Computed values

Within DFT-LDA, hcp Hf [P6₃/mmc, No. 194] is found to have a speed of sound for longitudinal waves of 3.67 km/s, a transverse sound velocity of 1.94 km/s and a Debye temperature of 234 K. In experiments on it, the longitudinal speed of sound is 3671 m/s, the transverse speed of sound is 2000 m/s (hcp) and the Debye temperature is 252 K (hex).
Within optB88-vdW, orthorhombic LuNiSi₃ [Cmmm, No. 65] is found to have a speed of sound for longitudinal waves of 5.88 km/s, a transverse sound velocity of 3.47 km/s and a Debye temperature of 453 K.
rock-salt LiCl [Fm3̄m, No. 225] was studied in r²SCAN+rVV10, where its speed of sound for longitudinal waves equals 5.76 km/s, its transverse sound velocity equals 3.46 km/s and its Debye temperature equals 448 K. As measured, it has a longitudinal speed of sound of 5.26 km/s (298 K), a transverse speed of sound of 3.108 km/s (rock salt, 300 K, Hill average of single-crystal constants, ultrasonic pulse) and a Debye temperature of 422 K.
rutile SnO₂ was studied in rev-vdW-DF2, where its speed of sound for longitudinal waves equals 6.64 km/s, its transverse sound velocity equals 3.57 km/s and its Debye temperature equals 499 K. Experimentally, it has a longitudinal speed of sound of 6.91 km/s (polycrystal, ultrasonic), a transverse speed of sound of 3.818 km/s (rutile, 298 K, Hill average from single-crystal constants, ultrasonic pulse) and a Debye temperature of 563 K (rutile).
orthorhombic CuTe was studied in DFT (r2SCAN), where its speed of sound for longitudinal waves equals 2.26 km/s, its transverse sound velocity equals 1.30 km/s and its Debye temperature equals 137 K.
Within r²SCAN+D4, α-Al₂O₃ is found to have a speed of sound for longitudinal waves of 11.0 km/s, a transverse sound velocity of 6.47 km/s and a Debye temperature of 1046 K. Measurements on it find a longitudinal speed of sound of 10.88 km/s (300 K, isotropic average from single-crystal moduli), a transverse speed of sound of 6.37 km/s (at room temperature, by ultrasonic interferometry, on a polycrystal) and a Debye temperature of 1050 K (α, approximate value).
KOs2O6 [Fd-3m] was studied in MS2, where its speed of sound for longitudinal waves equals 6.18 km/s, its transverse sound velocity equals 3.58 km/s and its Debye temperature equals 486 K. When it is measured, the Debye temperature is 280 K (β-pyrochlore).
hexagonal PrNi₅ [P6/mmm, No. 191] was studied in BLYP, where its speed of sound for longitudinal waves equals 4.86 km/s, its transverse sound velocity equals 2.49 km/s and its Debye temperature equals 335 K. Experimentally, it has a Debye temperature of 230 K (hexagonal).
Within r²SCAN+rVV10, chalcopyrite ZnSnAs₂ is found to have a speed of sound for longitudinal waves of 4.50 km/s, a transverse sound velocity of 2.53 km/s and a Debye temperature of 284 K. In the lab, it shows a transverse speed of sound of 2.49 km/s and a Debye temperature of 271 K (chalcopyrite, calorimetric, 0 K value, low-temperature specific heat).
alpha-Zn₃P₂ [P4₂/nmc, No. 137] was studied in DFT (PBE), where its speed of sound for longitudinal waves equals 4.90 km/s, its transverse sound velocity equals 2.72 km/s and its Debye temperature equals 338 K. Measurements on it find a longitudinal speed of sound of 5290 m/s (polycrystal, ultrasonic), a transverse speed of sound of 2501 m/s (polycrystal, ultrasonic) and a Debye temperature of 284 K (300 K).
rock-salt TiN was studied in DFT-LDA, where its speed of sound for longitudinal waves equals 10.4 km/s, its transverse sound velocity equals 6.14 km/s and its Debye temperature equals 966 K. In experiments on it, the longitudinal speed of sound is 9.4 km/s (Brillouin scattering), the transverse speed of sound is 5.72 km/s (Brillouin scattering) and the Debye temperature is 636 K (B1, calorimetric, computed per mole of metal atoms, not per mole of all atoms, low-temperature specific heat).
orthorhombic NdGaO₃ [Pnma, No. 62] was studied in vdW-DF3-opt2, where its speed of sound for longitudinal waves equals 6.15 km/s, its transverse sound velocity equals 3.30 km/s and its Debye temperature equals 481 K. Measurements on it find a Debye temperature of 514.2 K (77 K, from elastic constants, ultrasonic elastic constants).